M-type yttrium tantalate by r2SCAN -> ΔE_f -3.60 eV per atom; vs lab value: formation enthalpy -2067 kJ/mol (powder, 298 K, oxide melt solution calorimetry)
Al2Au4CaSr (No. 12) by LDA (remark: doubtful: it includes the strain energy of another functional's geometry) -> ΔE_f -0.65 eV per atom
InCu2Sb (No. 26) by MACE-MPA-0 (machine-learned potential) -> ΔE_f 0.06 eV per atom
skutterudite Ru4YP12 by LDA (remark: doubtful: it includes the strain energy of another functional's geometry) -> ΔE_f -0.74 eV per atom
Ni6Co2Ti3Sc (No. 8) by SevenNet-l3i5 (machine-learned potential) -> ΔE_f -0.41 eV per atom
Sc4GeTe4 (No. 12) by LDA (remark: doubtful: it includes the strain energy of another functional's geometry) -> ΔE_f -1.21 eV per atom
BaSI (No. 12) by WC (remark: doubtful: it includes the strain energy of another functional's geometry) -> ΔE_f -1.86 eV per atom
BaZnO2 (Pna21) by MACE-MPA-0+D3(BJ) (machine-learned potential) -> ΔE_f -2.13 eV per atom
Sn3Au2 (No. 167) by PBEsol -> ΔE_f -0.14 eV per atom
AgYS2 (No. 12) by HSE06 -> ΔE_f -1.55 eV per atom
Ba2CuAu3P8 (C2) by r2SCAN -> ΔE_f -0.54 eV per atom
NiGeP3 (No. 9) by PET-OMat-S (machine-learned potential) -> ΔE_f -0.22 eV per atom
Tl3Cs2I4Br (No. 12) by PBEsol -> ΔE_f -1.14 eV per atom
ScFe4P2 (P42/mnm) by r2SCAN (remark: doubtful: it includes the strain energy of another functional's geometry) -> ΔE_f -0.53 eV per atom
Mo3Se4Te2 (Cm) by optB86b-vdW (remark: doubtful: it includes the strain energy of another functional's geometry) -> ΔE_f -0.52 eV per atom
FeRuLaP2 (No. 119) by r2SCAN -> ΔE_f -0.98 eV per atom
NiUSr2O6 (No. 225) by PBEsol (remark: doubtful) -> ΔE_f -2.64 eV per atom
AlPtTh (No. 189) by PET-OMat-S (machine-learned potential) -> ΔE_f -1.08 eV per atom
Ni2Fe2ZrHf7As4 (No. 8) by BEEF-vdW (remark: doubtful: it includes the strain energy of another functional's geometry) -> ΔE_f -0.67 eV per atom
InGeBr3 (No. 148) by HSE06 (remark: doubtful: it includes the strain energy of another functional's geometry) -> ΔE_f -0.64 eV per atom
GaAlSc6O2 (No. 69) by PBEsol -> ΔE_f -1.48 eV per atom
Zn11Eu (No. 141) by PET-OMat-S (machine-learned potential) -> ΔE_f -0.20 eV per atom
AlGa5P2As4 (No. 8) by r2SCAN -> ΔE_f -0.50 eV per atom
ReRa2AgS4O2 (No. 139) by PBEsol -> ΔE_f -1.21 eV per atom